First-principles data

EDIP (force field) gives 4H-silicon carbide (under biaxial strain of -2.4% in the (0001) plane) a volume of 10 Å³ per atom. In the lab, unstrained SiC (R3m) shows a volume of 10.33 Å³/atom (diffraction).
OFR2 gives ordered Mg0.4Cd0.2Zn0.4Se (I-4m2) a volume of 25 Å³ per atom.
MACE-MPA-0 (machine-learned potential) gives CoPtNi2N (P4/mmm) (remark: not the ground state) a volume of 11 Å³ per atom.
HSE03 predicts that CsCl-type RhIn (under biaxial strain of -2% in the (001) plane) has a density of states within about 0.2 eV of the Fermi level of 0.281 states/eV per atom, a mean Fermi velocity of 7.753 10⁵ m/s and a mean in-plane stress, positive in tension of 0.397 GPa.
r2SCAN meta-GGA predicts that BaMg2O3 (Immm) (remark: without LO-TO splitting) has a highest zone-center phonon frequency of 532 cm⁻¹.
SevenNet-0 (machine-learned potential) gives ordered PbGeS0.5Te1.5 (R3m) a volume of 30 Å³ per atom.
MACE-MPA-0 (machine-learned potential) predicts that hexagonal close-packed titanium (-1% uniaxial strain parallel to [11-20]) (remark: without LO-TO splitting) has a highest zone-center phonon frequency of 116 cm⁻¹.
PET-MAD-S 1.6 (machine-learned potential) predicts that Ti6PtIn (Pm-3) has a shear modulus (Hill average) of 52.52 GPa, a Young's modulus (Hill average) of 138.3 GPa, an elastic constant C11 of 215.0 GPa, an elastic constant C12 of 81.20 GPa, an elastic constant C44 of 44.65 GPa and a Poisson's ratio (Hill average) of 0.317.
r2SCAN meta-GGA predicts that Lu2Hf2O5Se2 (I4/mmm) has a lowest optical phonon at the zone centre (negative if imaginary) of 46.60 cm⁻¹, a mean electronic relative permittivity of 5.296, a long-wavelength refractive index (mean over directions) of 2.301 and a birefringence (extraordinary less ordinary index) of -0.102.
r2SCAN meta-GGA gives Hf4Pt3NiGe4 (R3m) a density of 12.27 g/cm³, a mean distance to the nearest neighbour of 2.593 Å, a lattice constant a of 4.289 Å, a lattice constant c of 42.02 Å and a mean distance from the Hf site to its first shell of neighbours of 2.720 Å.
DFT-LDA gives Ba2TlInBr5Cl (P1) (remark: doubtful: it includes the strain energy of another functional's geometry) a formation energy of -1.8 eV per atom.
CHGNet 0.3.0+D3(BJ) (machine-learned potential) gives Sb2S2Se (R-3m) (at p = 1.5 GPa) (remark: doubtful: it relaxed to a cell whose proportions differ from the given one's by over 8%) a lowest optical phonon at the zone centre (negative if imaginary) of 44.25 cm⁻¹.